{"compound": "Ga4PAsSb2", "space_group": "P3m1", "method": "r2SCAN", "mean atomic volume [Å3/atom]": 25.1}
{"compound": "Ru₃Ni", "space_group": "No. 47", "system": "biaxially strained by +2% in the (001) plane", "method": "PBE", "mean atomic volume [Å3/atom]": 13.6}
{"compound": "Sn₂SeTe", "space_group": "No. 123", "method": "LDA", "mean atomic volume [Å3/atom]": 27.9}
{"compound": "zincblende FeN", "space_group": "No. 216", "system": "under uniaxial strain of +1.6% in the [110] direction", "method": "optB88-vdW", "mean atomic volume [Å3/atom]": 9.5, "measured": "unstrained FeN (F-43m): volume = 9.99 Å³/atom (diffraction)"}
{"compound": "BiVC₂", "space_group": "No. 186", "method": "PET-OMAD-S+D3(BJ) (machine-learned potential)", "remark": "doubtful: it relaxed to a cell whose proportions differ from the given one's by over 8%", "mean atomic volume [Å3/atom]": 15.5}
{"compound": "Ba2BiTaO6", "space_group": "R-3", "method": "vdW-DF-C09", "mean atomic volume [Å3/atom]": 15.7}
{"compound": "GaSb", "method": "r2SCAN+SOC", "mean atomic volume [Å3/atom]": 28.8}
{"compound": "Ca₇La", "space_group": "No. 187", "system": "biaxially strained by -3% in the (0001) plane", "method": "WC", "mean atomic volume [Å3/atom]": 37.0}
{"compound": "ScGaAl2N4", "space_group": "P3m1", "method": "LDA", "mean atomic volume [Å3/atom]": 11.3}
{"compound": "Ta₃CP₂", "space_group": "No. 38", "method": "MACE-MPA-0 (machine-learned potential)", "remark": "doubtful: it relaxed to a cell whose proportions differ from the given one's by over 8%", "mean atomic volume [Å3/atom]": 14.8}
{"compound": "Al4As3P", "space_group": "P-43m", "method": "r2SCAN", "mean atomic volume [Å3/atom]": 22.2}
{"compound": "NbC", "space_group": "No. 187", "method": "PBE+rVV10L", "mean atomic volume [Å3/atom]": 11.7, "measured": "NbC (Fm-3m): volume = 11.16 Å³/atom (diffraction)"}
{"compound": "ZrTiO₄", "space_group": "No. 18", "system": "biaxially strained by -0.5% in the (010) plane", "method": "PBE", "mean atomic volume [Å3/atom]": 11.6}
{"compound": "InAlNSb", "space_group": "No. 8", "system": "biaxially strained by +2% in the (010) plane", "method": "PBEsol", "mean atomic volume [Å3/atom]": 20.0}
{"compound": "B2NP", "space_group": "P3m1", "method": "r2SCAN+D3(BJ)", "mean atomic volume [Å3/atom]": 10.0}
{"compound": "Hf₂ZrNb₂N₅", "space_group": "No. 107", "system": "biaxially strained by +1.6% in the (100) plane", "method": "PBE", "mean atomic volume [Å3/atom]": 11.7}